Calculated properties

With PBE0, we obtain for Rb$_2$ZnSnTe$_4$ in I$\bar{4}$2m, No. 121 a calculated band gap of 2.2 eV.

With SevenNet-l3i5 (machine-learned potential), we obtain for In in R$\bar{3}$m, No. 166 a volume of 28 Å³ per atom. In the lab, In (I4/mmm) shows a volume of 26.02 Å³/atom (diffraction).

With r²SCAN, we obtain for Zr$_4$TiV$_3$As$_4$ in C2/m, No. 12 a density of states within about 0.4 eV of the Fermi level of 0.498 states/eV per atom, a highest zone-centre vibration of the computed cell of 327.8 cm⁻¹ and an energy of mixing from ZrTiAs and ZrVAs in the I4/mmm structure of -7.287 meV/atom.

Calculations on AgCuCdGeSe$_4$ in I$\bar{4}$, No. 82 with vdW-DF2 yield a formation energy of -0.3 eV per atom.

Calculations on PdNiIn$_2$ in P4/mmm, No. 123 with GGA-PBEsol yield a density of states within about 0.2 eV of the Fermi level of 0.378 states/eV per atom, a mean Fermi velocity of 8.173 10⁵ m/s, a shear modulus (Hill average) of 39.73 GPa, a Young's modulus (Hill average) of 108.8 GPa, an elastic constant C11 of 165.6 GPa and an elastic constant C12 of 121.8 GPa.

Calculations on RuO$_4$ in I$\bar{4}$2m, No. 121 (at 6 GPa) with DFT-LDA yield a lowest optical phonon at the zone centre (negative if imaginary) of 168.7 cm⁻¹.

Calculations on SrAgZnGa in R3m with BEEF-vdW yield a lowest optical phonon at the zone centre (negative if imaginary) of 54.18 cm⁻¹.

Calculations on ScHfTi2C4 in P2/m with HSE yield a calculated band gap of 0.0 eV.

Calculations on Si$_3$P$_4$ in P31c, No. 159 with r²SCAN yield a lattice constant a of 9.683 Å, a lattice constant c of 7.061 Å, a density of 2.412 g/cm³, a mean distance to the nearest neighbour of 2.229 Å and a mean distance from Si to its 4 nearest neighbours of 2.247 Å.

With r2SCAN+D3(BJ)-ATM, we obtain for HfH$_2$Se$_2$ in C2/m, No. 12 a volume of 22 Å³ per atom.

Calculations on Na$_2$AgAuF$_8$ in Fmmm, No. 69 with r²SCAN yield a hole mass (harmonic mean over directions) of 2.580 m_e, a highest zone-centre vibration of the computed cell of 579.3 cm⁻¹ and an energy of mixing from NaAgF4 and NaAuF4 in the I4/mcm structure of 0.991 meV/atom.

With vdW-DF-cx, we obtain for Cd6MgTe7 in R3m a mean electron effective mass of 0.07 electron masses.

With GGA-PBEsol, we obtain for LaTaO$_4$ in Cmc2$_1$, No. 36 (+2% uniaxial strain along [010], other dimensions held) (remark: without LO-TO splitting) a highest zone-center phonon frequency of 817 cm⁻¹. In experiments on unstrained LaTaO4 (P21/c), the highest zone-centre phonon is 832 cm⁻¹ (polycrystal, 97.5% dense, infrared reflectivity fit).

With GGA-PBEsol, we obtain for SrRhO$_6$I in P312, No. 149 a bulk modulus of 102 GPa.

With GW (G0W0@r2SCAN), we obtain for Zn$_5$S$_2$SeTe$_2$ in Cm, No. 8 (+1% biaxial strain in the (001) plane) a calculated band gap of 2.3 eV.

Calculations on MnNiF6 in R-3 with revPBE0 yield a largest spin moment on one atom of 2.949 μB.

Calculations on Al$_2$S$_3$ in I4$_1$md, No. 109 with PET-MAD-S 1.6+D3(BJ) (machine-learned potential) yield a volume of 24 Å³ per atom.

With HSE06+D3(BJ), we obtain for InGaTe$_2$S in Cm, No. 8 a calculated band gap of 1.0 eV.

Calculations on Ge$_2$N$_2$O in Cmc2$_1$, No. 36 with DFT-LDA yield a volume of 14 Å³ per atom. Experimentally, it has a volume of 13.68 Å³/atom (diffraction).

Calculations on ScHf$_3$Nb$_2$ in P$\bar{6}$2m, No. 189 with PBEsol+SOC yield a density of states within about 0.2 eV of the Fermi level of 1.249 states/eV per atom.

Calculations on BeZn$_4$Se$_4$Te in Cm, No. 8 with r²SCAN (remark: without LO-TO splitting) yield a highest zone-center phonon frequency of 463 cm⁻¹.

Calculations on RbCsAg$_2$Au$_2$P$_2$ in C2, No. 5 with AM05 yield a hole mass (harmonic mean over directions) of 0.335 m_e and an energy of mixing from RbCsAu4P2 and RbCsAg4P2 in the I-4m2 structure of -5.697 meV/atom.

With DFT-LDA, we obtain for SnSe$_2$ in I4/mmm, No. 139 (remark: doubtful) a density of states within about 0.2 eV of the Fermi level of 0.645 states/eV per atom.

Calculations on InGaAsBi in P$\bar{4}$m2, No. 115 with HSE yield a volume of 30 Å³ per atom.